Computed values

Compound & Symmetry & System & Functional & Remark & Result & experiment \\
\hline
magnesium cadmium zinc oxide MgCdZn$_{2}$O$_{4}$ & R3m, No. 160 & ε_[0001] = -1%, uniaxial & r2SCAN meta-GGA & - & mean ε$_{trans}$ 0.322 % & - \\
GaAl$_{5}$N$_{5}$As & P1, No. 1 & +2.4% biaxial strain parallel to (001), zero out-of-plane strain & r2SCAN meta-GGA & - & harmonic average of the effective mass of holes over crystal directions 0.751 m_0; energy relative to the unstrained structure 16.72 meV/atom; average in-plane normal stress (+ tensile, − compressive) 8.742 GPa & - \\
CoCeGeH & P4/nmm, No. 129 & - & GGA-PBEsol & - & cell volume per atom 14.1 Å^3/atom & volume 15.78 Å³/atom (diffraction) \\
ruthenium gold fluoride RuAuF$_{6}$ & R$\bar{3}$m, No. 166 & - & r2SCAN meta-GGA & doubtful & harmonic average of the effective mass of holes over crystal directions 3.667 m_0 & - \\